formula  symmetry  case  functional  remark  volume [Å³/atom]  expt.
V5W3  Cmmm  -  PET-MAD-S 1.6 (machine-learned potential)  -  14.4  -
cubic ordered Ba₀.₅Sr₀.₅NbO₃  Fm3̄m, No. 225  under an applied pressure of 5 GPa  r2SCAN+rVV10  -  13.0  -
GaAlO3  Pmn21  -  BLYP  -  14.8  -
tetragonal AlInHfY  P4mm, No. 99  -  DFT (LDA)  -  20.8  -
orthorhombic MnCd₄Se₂Te₃  Imm2, No. 44  -  DFT-PBEsol  not the ground state  30.8  -
monoclinic ordered Sn₂Se₁.₅S₁.₅  P2/m, No. 10  -  DFT (LDA)  -  23.1  -
rhombohedral NaNCO  R3m, No. 160  -  MACE-MPA-0 (machine-learned potential)  -  15.0  volume 13.93 Å³/atom (diffraction)
orthorhombic Hf₂CN  Pmma, No. 51  -  r2SCAN+SOC  -  12.0  -
hexagonal Zn₃AuSc₃Si₂  P6̄2m, No. 189  -  DFT (LDA)  -  16.1  -
hexagonal SnPdSc  P6₃mc, No. 186  -  optPBE-vdW  -  20.3  -
Al3PAs2  Imm2  +3% biaxial strain in the (001) plane  PET-OMat-S (machine-learned potential)  -  23.3  -
Mg4Mn4Sn2SiGe  Imm2  -  DFT (r2SCAN)  -  19.2  -